Simulation summary

r²SCAN gives Mo$_2$S$_3$ (dimolybdenum trisulfide) (#11) ([010] axis strained uniaxially by +1%) a V/N of 17 A^3/atom. Experimentally, unstrained Mo2S3 (P21/m) has a volume of 16.48 Å³/atom (diffraction).
r2SCAN+D3(BJ) predicts that NbSnS$_4$ (#59) has a V/N of 22 A^3/atom.
GAM gives Y$_4$CoIrPd (#10) a V/N of 23 A^3/atom.
LDA gives SiSe$_2$ (silicon diselenide) (#164) (biaxial ε$_∥$ = +1.5%, (0001) plane) a V/N of 21 A^3/atom. In experiments on unstrained SiSe2 (Ibam), the volume is 28.28 Å³/atom (diffraction).
rVV10 predicts that C$_6$H$_4$ClNO$_2$ (#2) (at a pressure of 1.5 GPa) has a V/N of 10 A^3/atom. As measured, C6H4ClNO2 (P-1) at ambient pressure has a volume of 11.01 Å³/atom (90 K, diffraction).
rSCAN predicts that Sr$_2$VPtO$_6$ (#225) has a V/N of 12 A^3/atom.
r²SCAN gives Re$_3$MoS$_4$Te$_4$ (#160) a V/N of 22 A^3/atom.
r2SCAN+SOC gives Na2Cd2GeSn (P-6m2) a V/N of 24 A^3/atom.
PBEsol predicts that Be2STe (I-42d) has a V/N of 18 A^3/atom.
r²SCAN predicts that Ni$_5$In$_3$ (#65) (biaxial ε$_∥$ = -1.6%, (010) plane) has a V/N of 14 A^3/atom.
BLYP+D3(BJ) predicts that SeO$_2$Cl$_2$ (#43) (remark: doubtful: it relaxed to a cell whose proportions differ from the given one's by over 8%) has a V/N of 22 A^3/atom.
PBEsol gives YNbGe (#139) a V/N of 20 A^3/atom.
MACE-MPA-0 (machine-learned potential) predicts that Sr$_2$Bi$_2$S$_7$ (#74) has a V/N of 27 A^3/atom.
r²SCAN predicts that La$_4$AsPTe$_2$ (#25) (biaxial ε$_∥$ = -3%, (001) plane) has a V/N of 30 A^3/atom.
MACE-MPA-0 (machine-learned potential) gives Tl$_2$CdTiS$_4$ (#121) a V/N of 26 A^3/atom.
r²SCAN predicts that Ir$_3$Sn$_4$ (#12) ([100] axis strained uniaxially by -3.6%) has a V/N of 20 A^3/atom.
r2SCAN+rVV10 predicts that CoTeBr (P3m1) has a V/N of 23 A^3/atom.
PBEsol gives TiGa$_4$ (#229) a V/N of 21 A^3/atom.
r2SCAN+D3(BJ) gives VMoSe$_4$ (#8) a V/N of 20 A^3/atom.
PBEsol gives Ru$_4$Co$_2$PtNi (#38) a V/N of 13 A^3/atom.
HSE06 gives Cu$_2$MnSiS$_3$Se (#8) a V/N of 20 A^3/atom.
HSE06+D3 gives GeI$_3$ (#148) a V/N of 47 A^3/atom.
HSE06+D3 predicts that C$_{18}$H$_{16}$Cl$_2$N$_4$Pd (#2) (at a pressure of 1.5 GPa) has a V/N of 10 A^3/atom. In the lab, C18H16Cl2N4Pd (P-1) at ambient pressure shows a volume of 10.46 Å³/atom (100 K, diffraction).
PET-OMat-S (machine-learned potential) predicts that Al$_7$NAs$_6$ (#160) has a V/N of 22 A^3/atom.
PBEsol predicts that orthorhombic barium disilicide (biaxial ε$_∥$ = +2.4%, (100) plane) has a V/N of 29 A^3/atom. Measurements on unstrained BaSi2 (Pnma) find a volume of 29.03 Å³/atom (diffraction).
SevenNet-l3i5 (machine-learned potential) gives TiPtO$_4$ (#44) a V/N of 11 A^3/atom.
PET-OMAD-S (machine-learned potential) predicts that MgHg$_3$S$_2$Se$_2$ (#42) has a V/N of 26 A^3/atom.
PET-OMat-S (machine-learned potential) predicts that SnGe3 (R3m) (at 1 GPa) has a V/N of 27 A^3/atom.
MACE-MPA-0+D3(BJ) (machine-learned potential) predicts that CB4Cl6O (R3m) (remark: doubtful: it relaxed to a cell whose proportions differ from the given one's by over 8%) has a V/N of 22 A^3/atom. Measurements on CB4Cl6O (R3m) find a volume of 22.69 Å³/atom (292 K, diffraction).
r²SCAN predicts that HfHgGa$_2$ (#123) has a V/N of 18 A^3/atom.
PET-OMAD-S+D3(BJ) (machine-learned potential) gives C$_2$MgN$_2$Se$_2$ (#14) (at a pressure of 3 GPa) a V/N of 16 A^3/atom.
PET-MAD-S 1.6 (machine-learned potential) gives Cd$_4$SSe$_2$Te (#123) a V/N of 24 A^3/atom.